First-principles data

compound  space group  system  functional  remark  result  measured
RbK₂LaCl₆  No. 146  under uniaxial strain of +3% in the [0001] direction  HSE06 hybrid DFT  -  calculated lowest direct bandgap 6.691 eV  -
YNiAs  No. 194  -  r2SCAN meta-GGA  -  calculated density 6.795 g cm⁻³; mean nearest-neighbour distance 2.556 Å; cell length a 4.019 Å; length of lattice vector c 7.775 Å; mean Ni-site bond distance (CN = 3) 2.320 Å  -
TiAuZnSn  Pmmm  -  DFT (PBEsol)  without LO-TO splitting  maximum zone-center phonon frequency (no LO-TO splitting) 254 1/cm  -
LaCuPdAu  Pmmm  -  PET-OMAD-S (machine-learned potential)  -  min. optical phonon freq. at Γ (imag. as negative) -57.97 1/cm  -
Bi2S2Te  I4/mmm  -  SevenNet-0 (machine-learned potential)  doubtful: the cell is unstable against strain in DFT  elastic stiffness constant C11 63.03 GPa; elastic stiffness constant C12 56.63 GPa; elastic stiffness constant C13 35.89 GPa; elastic stiffness constant C33 85.87 GPa; elastic stiffness constant C44 -3.86 GPa  -
GaAl₂N₃  No. 119  -  GW (G₀W₀@PBEsol)  -  calculated lowest direct bandgap 4.747 eV  GaAl2N3 (alloy, P63mc): band gap = 4.87 eV (film, optical transmittance and reflectance)
PtTe2  P-3m1  +1.5% shear strain between [1-100] and [11-20]  HSE06 hybrid DFT  -  min. optical phonon freq. at Γ (imag. as negative) 114.0 1/cm  -
ZrCuPdAu  No. 47  -  MGGAC  -  near-Fermi-level density of states (DOS, window half-width ≈ 0.2 eV) 1.095 states/eV per atom; mean Fermi velocity ⟨vF⟩ 2.815 10⁵ m/s  -
YNiSi₂  No. 166  -  HSE06 hybrid DFT  -  calculated band gap 0.00 eV  -
Ba₂Mn₂FeCoP₄  No. 21  under an applied pressure of 9 GPa  HSE06 hybrid DFT  -  near-Fermi-level density of states (DOS, window half-width ≈ 0.2 eV) 0.379 states/eV per atom  -
rubidium indium molybdate (RbInMo₂O₈)  No. 164  -  DFT (PBEsol)  -  V/N 18.8 Å^3/atom  volume = 18.62 Å³/atom (diffraction)
Ta₂CSi  No. 26  -  DFT-LDA  -  enthalpy of formation -0.20 eV per atom  -
LaRu₂GeP  No. 107  +2% biaxial strain parallel to (001)  r2SCAN meta-GGA  without LO-TO splitting  maximum zone-center phonon frequency (no LO-TO splitting) 330 1/cm  -
HfTaSi₂  No. 123  keeping the HfTaAl₂ lattice  SCAN  doubtful  mean Fermi velocity ⟨vF⟩ 5.373 10⁵ m/s  -
ordered Ta₂Si₀.₇₅Ge₀.₂₅  No. 89  -  HSE06 hybrid DFT  -  near-Fermi-level density of states (DOS, window half-width ≈ 0.4 eV) 0.428 states/eV per atom; G_VRH 115.6 GPa; E_Hill 297.0 GPa; elastic stiffness constant C11 346.9 GPa; elastic stiffness constant C12 169.8 GPa; elastic stiffness constant C13 176.9 GPa  -
rock-salt scandium monoselenide  No. 225  -  MACE-MPA-0 (machine-learned potential)  -  V/N 20.3 Å^3/atom  volume = 20.09 Å³/atom (diffraction)
ordered Sc₀.₇₅Al₀.₂₅N  No. 221  under an applied pressure of 2 GPa  TASK  doubtful: the differences between the cells may be largely numerical noise or rounding  calculated band gap 1.20 eV  -
ZrSn₃S₇Se  No. 156  -  r2SCAN+rVV10  without LO-TO splitting  maximum zone-center phonon frequency (no LO-TO splitting) 356 1/cm  -
HfW₂C₂  No. 166  -  WC  -  near-Fermi-level density of states (DOS, window half-width ≈ 0.2 eV) 0.440 states/eV per atom  -
ScIn3Ga2N6  P3m1  -  DFT (PBEsol)  -  V/N 13.9 Å^3/atom  -
ordered In₀.₂₅Ga₀.₇₅SeI  No. 1  -  r2SCAN+D3(BJ)  doubtful  electron band mass 0.41 m_0  -
Cu₂PbCl₆  No. 146  -  r2SCAN+D3(BJ)  without LO-TO splitting  maximum zone-center phonon frequency (no LO-TO splitting) 308 1/cm  -
Ag₂CuSiSSe₃  No. 8  -  DFT-LDA  doubtful: it includes the strain energy of another functional's geometry  enthalpy of formation -0.22 eV per atom  -
W₂NiAl₃  No. 166  under uniaxial strain of -1.5% in the [0001] direction  r2SCAN meta-GGA  -  V/N 13.5 Å^3/atom  -